monoclinic Al$_5$AsInSb$_5$ (space group Cm, #8) was studied in DFT-PBE, where its volume equals 30.0 Å³/atom. Within DFT-PBEsol, orthorhombic MoO$_{12}$W$_3$ (space group Amm2, #38) is found to have an energy of formation of -2.15 eV/atom. Within PBE+U, monoclinic Fe$_4$O$_7$Pb (space group C2/c, #15) is found to have a net moment of 0.00 μB/atom. InSn (space group Cmme) was studied in WC, where its density of states within about 0.2 eV of the Fermi level equals 0.470 states/eV per atom and its mean Fermi velocity equals 10.10 10⁵ m/s. Within WC, Ga2Al2SbAs3 (space group Fmm2) is found to have a mean electron mass of 0.13 m_e. Within PET-OMat-S (machine-learned potential), trigonal O$_3$TiY (space group P3m1, #156) (at 5 GPa) is found to have a volume of 11.6 Å³/atom. When O3TiY (Pnma) at ambient pressure is measured, the volume is 11.55 Å³/atom (293 K, diffraction). Within DFT-PBEsol, hexagonal Laves phase Fe$_2$Sc (-1% biaxial strain in the (10-10) plane) is found to have a theoretical band gap of 0.00 eV. Within DFT (LDA), β-Ge3N4 (space group P63/m) (remark: doubtful: it includes the strain energy of another functional's geometry) is found to have an energy of formation of -0.46 eV/atom. Experimentally, Ge3N4 (phase not stated) has a formation enthalpy of -65.3 kJ/mol (298 K). Within PET-OMat-S (machine-learned potential), VCrSe2 (space group C2/m) (+1.2% uniaxial strain along [010]) is found to have a volume of 17.9 Å³/atom. orthorhombic W$_2$C (ditungsten carbide) (space group Pbcn, #60) was studied in r²SCAN+SOC, where its density of states within about 0.4 eV of the Fermi level equals 0.455 states/eV per atom. Y2O3 (space group P-3m1) (on the lattice of La2O3) was studied in LDA (VWN), where its theoretical band gap equals 3.23 eV. In experiments on unstrained Y2O3 (Ia-3), the band gap is 5.5 eV. tetragonal MoO$_6$W (space group P4cc, #103) was studied in DFT (LDA) (remark: doubtful), where its hole mass (harmonic mean over directions) equals 1.790 m_e. Within SevenNet-0 (machine-learned potential), TiSiN2O (space group Cc) is found to have a volume of 14.5 Å³/atom. rhombohedral Pt$_2$Te$_3$ (space group R$\bar{3}$m, #166) (+2.4% uniaxial strain along [0001]) was studied in PBE+D3(BJ), where its lattice constant a equals 3.998 Å, its lattice constant c equals 51.16 Å, its density equals 10.87 g/cm³, its mean distance to the nearest neighbour equals 2.663 Å, its shortest distance from Pt to its first shell of neighbours equals 2.618 Å and its longest distance from Pt to its first shell of neighbours equals 2.734 Å. In experiments on unstrained Pt2Te3 (R-3m), a = 4.003, c = 50.89 Å (diffraction). cubic FeH$_6$MgZn (space group F$\bar{4}$3m, #216) was studied in hybrid DFT (HSE06), where its theoretical smallest direct gap equals 3.983 eV. Within DFT-PBE, orthorhombic HOSc (space group Fddd, #70) (at 9 GPa) is found to have a lattice constant a of 6.713 Å, a lattice constant b of 7.794 Å, a lattice constant c of 9.759 Å, a density of 3.224 g/cm³, a mean distance to the nearest neighbour of 2.007 Å and a mean distance from the Sc site to its 6 nearest neighbours of 2.036 Å.